With r²SCAN, we obtain for Al7BN8 (space group P3m1) (remark: without LO-TO splitting) a top optical phonon of 827 cm-1. Calculations on Ga6Lu7RbSi2O24 (space group C2) with r2SCANh (remark: without LO-TO splitting) yield a top optical phonon of 1053 cm-1. Calculations on WMgYLiN4 (space group I-4) with r²SCAN (remark: without LO-TO splitting) yield a top optical phonon of 898 cm-1. With r2SCAN+U, we obtain for FeNaPO4 (space group P21/c) (remark: without LO-TO splitting) a top optical phonon of 1137 cm-1. Calculations on TiCdO3 (space group R3c) with r2SCANh (remark: without LO-TO splitting) yield a top optical phonon of 810 cm-1. When TiCdO3 (R-3) is measured, the highest zone-centre phonon is 694 cm⁻¹ (powder, Raman spectroscopy). With r2SCAN0, we obtain for YAM (Al2Y4O9) (remark: without LO-TO splitting) a top optical phonon of 927 cm-1. With r²SCAN, we obtain for LaYTi2O5S2 (space group I4mm) (remark: without LO-TO splitting) a top optical phonon of 887 cm-1. With r²SCAN, we obtain for β-LuBO3 (remark: without LO-TO splitting) a top optical phonon of 1252 cm-1. With r²SCAN, we obtain for ScAlN2 (space group Pna21) (remark: without LO-TO splitting) a top optical phonon of 745 cm-1. Calculations on Cs6Lu8O18 (space group P-1) with r²SCAN (remark: without LO-TO splitting) yield a top optical phonon of 886 cm-1. Calculations on antipovite (Cu5O10P2) with r2SCAN+U (remark: without LO-TO splitting) yield a top optical phonon of 1141 cm-1. Calculations on cubic perovskite BaSiO3 (space group Pm-3m) with r2SCAN0 (remark: without LO-TO splitting) yield a top optical phonon of 564 cm-1. With r2SCANh, we obtain for LiReO4 (space group I41/a) (remark: without LO-TO splitting) a top optical phonon of 1014 cm-1. Calculations on TaScO4 (space group P-421m) with r²SCAN (remark: without LO-TO splitting) yield a top optical phonon of 857 cm-1. With HSE06+D3, we obtain for GeSbSe2F (space group C2/m) (remark: without LO-TO splitting) a top optical phonon of 372 cm-1. With r²SCAN, we obtain for Re2TlKO8 (space group P-1) (remark: without LO-TO splitting) a top optical phonon of 992 cm-1. With r²SCAN, we obtain for RuBaO4 (space group P21/c) (remark: without LO-TO splitting) a top optical phonon of 858 cm-1. With HSEsol, we obtain for pyrite-type MgTe2 (remark: without LO-TO splitting) a top optical phonon of 228 cm-1. Calculations on Hf2(CN2)F6 (space group I222) with r2SCANh (remark: without LO-TO splitting) yield a top optical phonon of 2117 cm-1. With r²SCAN, we obtain for Mn2MgCaO4 (space group Cmmm) (remark: without LO-TO splitting) a top optical phonon of 531 cm-1. Calculations on Sn4Ti9O26 (space group C2/m) with B3LYP (remark: without LO-TO splitting) yield a top optical phonon of 780 cm-1. Calculations on ZnAl2GeN4 (space group I-42m) with r²SCAN (remark: without LO-TO splitting) yield a top optical phonon of 747 cm-1. With r²SCAN, we obtain for ScCaAsF2 (space group P63mc) (remark: without LO-TO splitting) a top optical phonon of 467 cm-1. Calculations on SrO2 (space group I4/mmm) with r²SCAN (remark: without LO-TO splitting) yield a top optical phonon of 928 cm-1. In experiments on it, the highest zone-centre phonon is 865 cm⁻¹ (powder, Raman). Calculations on CdZnS4 (space group P21/c) with HSEsol (remark: without LO-TO splitting) yield a top optical phonon of 528 cm-1. With r²SCAN, we obtain for PbLa4Ti4O15 (space group P-3c1) (remark: without LO-TO splitting) a top optical phonon of 769 cm-1. Calculations on RbBa2GeO4F (space group I4/mcm) with r²SCAN (remark: without LO-TO splitting) yield a top optical phonon of 725 cm-1. With r2SCANh, we obtain for ScAuS2 (space group Pnma) (remark: without LO-TO splitting) a top optical phonon of 403 cm-1. With r²SCAN, we obtain for BaNb2O6 (space group Amm2) (remark: without LO-TO splitting) a top optical phonon of 847 cm-1. With r²SCAN, we obtain for Hf15SrO31 (space group P1) (remark: without LO-TO splitting) a top optical phonon of 792 cm-1. Calculations on V3Nb4AlO16 (space group Pmm2) with r2SCAN+U (remark: without LO-TO splitting) yield a top optical phonon of 830 cm-1. With r²SCAN, we obtain for GaScAs2 (space group Pmc21) (remark: without LO-TO splitting) a top optical phonon of 283 cm-1.